{"formula": "orthorhombic PbTe", "sg": "Cmcm, no. 63", "experiment": "PbTe (Fm-3m): volume = 33.90 Å³/atom (diffraction)", "xc": "rVV10", "volume [Å³/atom]": 35}
{"formula": "tetragonal Zn₃CdS₂Te₂", "sg": "P4̄m2, no. 115", "case": "+0.8% biaxial strain in the (001) plane", "xc": "PBE", "strain normal to the (001) plane [%]": -0.884}